At the HSE06 level, Sc2Si (P63/mmc, #194) shows a cell volume per atom of 19 Å³ per atom. According to MACE-MPA-0 (machine-learned potential), ZnIn2S2Te2 (P1, #1) has a formation energy of -0.5 eV atom⁻¹. According to r2SCAN+rVV10, Cs2SrMnI4Br2 (I4/mmm) has a maximum local spin moment of 4.555 μ_B. At the WC level, SnGe2O6 (P-31m, #162) (remark: doubtful) shows a direction-averaged hole mass m_h (harmonic mean) of 2.225 m0. Experimentally, unstrained K2S2O5 (P21/m) has a volume of 17.50 Å³/atom (diffraction). According to SOGGA, K2S2O5 (P21/m) (-2.25% biaxial strain in the (001) plane) has a cell volume per atom of 17 Å³ per atom. According to TPSS, Sr2AsBr (R-3m, #166) (+3.6% biaxial strain in the (0001) plane) has a cell volume per atom of 35 Å³ per atom. At the PET-OMat-S (machine-learned potential) level, Mo6RhAg (Pm-3) (remark: without LO-TO splitting) shows a highest Γ-point phonon frequency of 241 cm^-1. According to PET-MAD-S 1.6 (machine-learned potential), Nb2TaIr (P42/mmc) (remark: without LO-TO splitting) has a highest Γ-point phonon frequency of 272 cm^-1.